Computed values

* wurtzite cadmium selenide (space group P6_3mc), -0.5% equibiaxial strain in (11-20): PBEsol cell volume per atom 28 Å^3/atom; vs expt.: unstrained CdSe (P63mc): volume 28.05 Å³/atom (diffraction)
* tetragonal Ba2RuRhGe2 (space group P-4m2): PET-OMat-S (machine-learned potential) isotropic shear modulus μ (Hill approximation) 29.15 GPa, isotropic Young's modulus in the Voigt–Reuss–Hill (VRH) scheme 70.57 GPa, elastic tensor component C11 97.94 GPa, elastic tensor component C12 31.18 GPa, elastic tensor component C13 22.45 GPa, elastic tensor component C33 45.84 GPa
* orthorhombic Co2RhNi3Cd6 (space group Immm), fixed Co2RhNi3Zn6 cell: LDA D(E) averaged from about 0.4 eV below to about 0.4 eV above EF 0.626 states/eV per atom
* orthorhombic Pd2B (space group Pnnm), +2% uniaxial strain parallel to [001]: PBEsol cell volume per atom 12 Å^3/atom; vs expt.: unstrained Pd2B (Pnnm): volume 12.47 Å³/atom (diffraction)